DFT results

crystal  space group  case  experiment  theory  remark  result
indium gallium selenide InGaSe2  P63mc  -  -  PET-MAD-S 1.6+D3(BJ) (machine-learned potential)  -  bulk modulus K 30 GPa
zinc indium aluminum oxide Zn3InAlO6  R3m  -  -  DFT (LDA)  -  calculated largest spacing between adjacent energy levels near the Fermi level 1.340 eV; calculated energy gap between occupied and unoccupied states 1.340 eV
Ti7C2N5 (001) surface  C2/m  13.2 Å thick film  -  PET-OMat-S (machine-learned potential)  -  surface energy γ 2.08 J/m²
Hg6Si2O7  -  Zn substituting for Hg (site 2 of 2) in a sheet, 8.33% Zn  -  PBE+D3(BJ)  -  E_vac − E_VBM 5.52 eV
Al2SeS  P-6m2  P substituting for Se, 12.5% P  -  PBE+D3(BJ)  -  a-axis length 3.655 Å; unit-cell parameter c 15.68 Å; mean dopant–neighbour distance over the 3 closest atoms 2.295 Å; ΔV/V (per-atom volumes) -0.907 %
cadmium mercury zinc sulfide CdHgZn2S4  Cm  neutral Hg_Cd defect, referenced to the elemental phases, 32 atoms per supercell, biaxial ε_∥ = +1% in (10-10)  -  DFT-PBE  doubtful: it includes the strain energy of another functional's geometry  ΔE_f 0.76 eV
cadmium zinc selenide CdZnSe2  Pmc21  -  -  DFT-PBEsol  -  a-axis length 4.118 Å; b 7.204 Å; unit-cell parameter c 6.791 Å; density ρ 5.535 g/cm³; mean nearest-neighbour distance 2.490 Å; average distance d_avg from Zn to the 4 nearest atoms 2.453 Å
ZrGeO4  Cmmm  (100) surface, 6.5 Å film  -  HSE06@PBE  -  calculated band gap E_g 3.40 eV
rock salt LiH  -  -  volume 8.16 Å³/atom (diffraction)  DFT-r2SCAN  -  atomic volume 8.2 A^3/atom
TiTaAl4  Amm2  -  -  DFT-PBEsol  -  density of states N(E) averaged over approximately E_F ± 0.2 eV 0.422 states/eV per atom
zinc blende SiGe  -  neutral Si_Ge defect, in the germanium-rich limit, using a cell of 32 atoms  -  DFT-PBE  doubtful: it includes the strain energy of another functional's geometry  ΔE_f -0.18 eV
magnesium zinc oxide MgZn3O4  P3m1  Li_Mg defect (site 1 of 2), doped with 16.7% lithium  -  BLYP+D3  doubtful  net spin magnetization integrated over the cell 0.000 Bohr magnetons; maximum spin magnetic moment on a single atom 0.000 Bohr magnetons